Simulation summary

Formula, Symmetry, Case, Theory, EA [eV], experiment
Na2PtH6, Fm-3m, "(110) surface, 5.1 Å film", r2SCAN, 1.8, -
PbCdSeTe, R3m, "(11-20) surface, 8.5 Å film", LAK, 3.6, -
SnHfS4 (110), "Imma, no. 74", 5.1 Å film, PBEsol, 4.9, -
PbSi2C3 (100), "Imm2, no. 44", 6.5 Å film, PW91, 4.7, -
ZnSiN2, P3m1, "(11-20) surface, 7.7 Å film", PBE, 4.2, -
AlGaPSb (11-20), "P3m1, no. 156", 16.4 Å film, HSE06, 3.8, -
Bi3SbTe6, -, freestanding sheet, LDA, 4.6, -
zinc-blende ZnS, F-43m, "(110) surface, 9.5 Å film", PBEsol+U, 3.5, "electron affinity 3.8 eV ((110) face, photoemission ionisation energy minus band gap)"
ordered Cd0.5Zn0.5S (11-20), "P3m1, no. 156", 7.9 Å film, PBE0@PBE, 3.3, -
ordered Mg0.5Cd0.5Te (11-20), "P3m1, no. 156", 6.9 Å film, PBEsol, 3.5, -
ordered InSe0.5S0.5 (100), "Pmn2_1, no. 31", 4.0 Å film, HSE06@PBE, 3.9, -
α-germanium monoselenide, "Pnma, no. 62", "freestanding sheet, 1 layer", PBE, 3.4, GeSe (Pnma): electron affinity 4.27 eV (ionisation energy less the band gap)
ZnPS3, "C2/m, no. 12", "freestanding sheet, 1 layer", r2SCAN+D3(BJ), 3.5, -
BiLaS3 (11-20), "P3m1, no. 156", 6.9 Å film, PBE, 3.1, -
ordered AlAs0.25Sb0.75 (010), "Cm, no. 8", 10.7 Å film, HSE03, 4.3, -
PdPtK4 (11-20), "R-3m, no. 166", 8.0 Å film, vdW-DF, 1.8, -
ordered Cd0.8Hg0.2Te (100), "Imm2, no. 44", 9.2 Å film, PBEsol, 4.0, -
GeAsSe, -, "neutral As antisite on the Ge site (As_Ge) (site 1 of 2) in a sheet, 24-atom cell", PBE+D3(BJ), 4.1, -
wurtzite indium(III) antimonide (10-10), -, 16.2 Å film, PBE, 4.2, InSb (F-43m): electron affinity 4.59 eV
SnPbS2 (110), "Pmc2_1, no. 26", 5.9 Å film, PBE, 3.3, -
Sr2GaTaO6 (strontium gallium tantalate), "I4/m, no. 87", "(100) surface, 5.5 Å film", PBEsol, 1.6, -
ScYN2 (110), "P4/mmm, no. 123", 4.7 Å film, PBEsol, 2.6, -
2H-PbI2, P-3m1, "sheet, 2 layers", r2SCAN+D3(BJ), 3.7, -
Sn3SSeTe (11-20), "P3m1, no. 156", 6.4 Å film, r2SCAN, 4.0, -